Calculated properties

Formula & Symmetry & System & Method & Remark & Result & measured \\
\hline
GeS$_{2}$O$_{6}$ & #14 & - & mBJ & - & average electron effective mass 0.68 m0 & - \\
rhombohedral GeTe & - & - & DFT-LDA & - & softest optical mode frequency at q = 0 (negative if unstable) 77.72 1/cm & - \\
PbZrO$_{3}$ & #99 & same cell size and shape as PbTiO$_{3}$ & DFT (PBEsol) & - & softest optical mode frequency at q = 0 (negative if unstable) 66.19 1/cm; average high-frequency dielectric constant 6.663 & unstrained PbZrO3 (Pbam): electronic permittivity = 4.8 \\
TaMoC2 & R-3m & - & DFT (PBE) & doubtful: it includes the strain energy of another functional's geometry & enthalpy of formation -0.26 eV per atom & - \\
VMn7C2 & P4/mmm & - & DFT (r2SCAN) & doubtful & density of states at the Fermi level 0.826 states/eV per atom; DOS spin polarization near E$_{F}$ 17.77 %; highest spin magnetic moment among all atomic sites 3.296 μ_B & - \\
K2NiF4-type Ca2SiO4 & I4/mmm & +2% biaxial strain in the (110) plane & DFT (PBEsol) & - & perpendicular strain ε$_{⊥}$ along the (110) normal -0.879 % & - \\
CoIr$_{3}$Sn$_{4}$ & #146 & - & DFT (r2SCAN) & doubtful: it includes the strain energy of another functional's geometry & enthalpy of formation 0.02 eV per atom & - \\
rutile TiO$_{2}$ & - & +3% (110) biaxial strain & PET-MAD-S 1.6 (machine-learned potential) & - & ΔE vs. the undeformed cell 31.68 meV per atom; average in-plane normal stress (+ tensile, − compressive) 15.50 GPa & - \\
SbI$_{3}$Cl$_{8}$ & #2 & -0.5% uniaxial strain parallel to [100] & PBE+D3(BJ) & - & volume per atom 31.8 A^3/atom & unstrained SbI3Cl8 (P-1): volume = 31.29 Å³/atom (diffraction) \\
cubic perovskite SnTiO$_{3}$ & - & - & hybrid DFT (HSE06) & - & calculated direct band gap 2.042 eV & - \\
Sr$_{2}$FeH$_{6}$ & #225 & - & DFT (PBEsol) & without LO-TO splitting & highest phonon wavenumber at q = 0 (without LO–TO splitting) 1675 1/cm & - \\
cubic AlP & - & - & MS2 & - & calculated direct band gap 4.074 eV & smallest direct gap = 3.62 eV \\
FeSi & #225 & - & RPBE & not the ground state & magnetization M 0.73 μB per atom & FeSi (phase not stated): saturation moment per atom = 0.1 μB (5 K, disordered alloy, per Fe atom, magnetisation measurements) \\
BaSc$_{2}$Zr & #187 & - & DFT (PBEsol) & - & average DOS within approximately ±0.2 eV of the Fermi level 1.453 states/eV per atom & - \\
ZrNbTa$_{2}$Si$_{4}$ & #47 & at 3 GPa & DFT (PBEsol) & - & calculated VBM–CBM gap 0.00 eV & - \\
TiBiFe2O6 & R3 & +1.5% biaxial strain in the (0001) plane & DFT (PBEsol) & - & unit cell dimension a 5.349 Å; unit cell dimension c 13.80 Å; volumetric mass density 6.770 g/cm3; average nearest-neighbor distance 1.996 Å; distance from bismuth to the closest atom in its first coordination shell 2.290 Å; maximum first-shell bond length around bismuth 2.455 Å & - \\
SnSiO4 & Cmmm & +1.2% biaxial strain in the (010) plane & revTPSS & - & ΔE vs. the undeformed cell 5.476 meV per atom; average in-plane normal stress (+ tensile, − compressive) 8.280 GPa & - \\
HfTi$_{2}$SiO$_{8}$ & #6 & - & PBE0 & - & calculated direct band gap 4.096 eV & - \\
Ge3SeTe2 & C2/m & at 1 GPa & HSE03 & - & calculated direct band gap 0.364 eV & - \\
Al3P2As & P3m1 & - & DFT (PBEsol) & - & enthalpy of formation -0.52 eV per atom & - \\
AgBiF$_{4}$ & #65 & - & DFT (PBEsol) & - & volume per atom 18.0 A^3/atom & - \\
GaSb & #216 & same cell size and shape as InSb & DFT (PBEsol) & - & shear modulus (VRH average) 21.89 GPa; Young's modulus (Voigt–Reuss–Hill average) 45.79 GPa; c$_{11}$ 41.19 GPa; c$_{12}$ 4.61 GPa; c$_{44}$ 24.69 GPa; Poisson's ratio (Hill) 0.046 & unstrained GaSb (phase not stated): shear modulus = 34.2 GPa (isotropic average); unstrained GaSb (zincblende, F-43m): Young's modulus = 88 GPa (isotropic polycrystal average), Poisson's ratio = 0.31 \\
Ag$_{2}$O$_{3}$ & #224 & - & r2SCAN+D3(BJ) & - & average DOS within approximately ±0.2 eV of the Fermi level 0.730 states/eV per atom & - \\
Sb$_{2}$SeTe$_{2}$ & - & 2D sheet, +2.4% in-plane biaxial strain & DFT (PBEsol) & doubtful & CBM depth below vacuum 4.51 eV & - \\
Fe7Co6Ni & P2/m & - & MEAM (force field) & - & bulk modulus K 211 GPa & - \\
CsNaHI & #99 & - & DFT (PBE) & - & enthalpy of formation -0.80 eV per atom & - \\
Ag$_{3}$In$_{3}$Sb$_{2}$ & #25 & - & DFT (PBE) & - & unit cell dimension a 4.738 Å; cell length b 8.644 Å; unit cell dimension c 5.170 Å; volumetric mass density 7.150 g/cm3; average nearest-neighbor distance 2.851 Å & - \\
CdI2-type MgBr2 & P-3m1 & -0.5% biaxial strain in the (0001) plane & PBE+D3(BJ) & without LO-TO splitting & highest phonon wavenumber at q = 0 (without LO–TO splitting) 307 1/cm & - \\
In$_{5}$Sn & #155 & -1% (0001) biaxial strain & PBE+SOC & doubtful & ΔE vs. the undeformed cell 0.411 meV per atom & - \\
Ag$_{2}$In & #194 & - & DFT (PBE) & - & average DOS within approximately ±0.2 eV of the Fermi level 0.258 states/eV per atom & - \\
PbSnSb$_{2}$ & #160 & - & PET-OMAD-S+D3(BJ) (machine-learned potential) & - & softest optical mode frequency at q = 0 (negative if unstable) 16.55 1/cm & - \\
PdAu & R-3m & +3.6% biaxial strain in the (10-10) plane, other dimensions held & TPSS & doubtful & average DOS within approximately ±0.2 eV of the Fermi level 0.650 states/eV per atom & - \\